Calculated properties

[r²SCAN] orthorhombic praseodymium oxyselenide (space group #38): atomic volume = 21.5 Å³ per atom; vs experimental value: Pr2O2Se (P-3m1): volume = 19.66 Å³/atom (diffraction)
[r²SCAN] orthorhombic BLiPd2 (space group #38): atomic volume = 12.0 Å³ per atom
[r2SCAN+rVV10] LiGaSi2N4 (space group Pc): atomic volume = 9.9 Å³ per atom
[r²SCAN] cubic NiSSe (space group #198): atomic volume = 16.8 Å³ per atom
[r2SCAN+rVV10] orthorhombic BGaO4Pb (space group #62): atomic volume = 12.0 Å³ per atom; vs experimental value: volume = 12.14 Å³/atom (299 K, diffraction)
[r²SCAN] trigonal B4Lu3Mg2Y (space group #164): atomic volume = 17.3 Å³ per atom
[vdW-DF-cx] trigonal Cl6Pb2Sr (space group #157): atomic volume = 25.1 Å³ per atom
[r²SCAN] orthorhombic Si3Tc5 (space group #55): atomic volume = 13.3 Å³ per atom
[r2SCAN+rVV10] Pb2V2O7 (space group C2/c): atomic volume = 14.5 Å³ per atom; vs experimental value: Pb2V2O7 (P21/c): volume = 14.86 Å³/atom (diffraction)
[r2SCAN+rVV10] orthorhombic AgNbRb2S4 (space group #70): atomic volume = 28.9 Å³ per atom; vs experimental value: volume = 29.60 Å³/atom (diffraction)
[r²SCAN] monoclinic B6Mg2Rh (space group #12): atomic volume = 9.6 Å³ per atom
[r²SCAN] trigonal Al2Ge2Y (space group #164): atomic volume = 20.7 Å³ per atom; vs experimental value: volume = 20.52 Å³/atom (diffraction)
[r²SCAN] tetragonal copper indium ditelluride (space group #122): atomic volume = 30.3 Å³ per atom; vs experimental value: volume = 29.33 Å³/atom (diffraction)
[r²SCAN] tetragonal H5LaNaRh (space group #129): atomic volume = 12.8 Å³ per atom
[r2SCAN+rVV10] monoclinic BiBrCl2O (space group #12): atomic volume = 23.7 Å³ per atom
[r2SCAN+rVV10] monoclinic GeH6K2Pb (space group #6): atomic volume = 17.7 Å³ per atom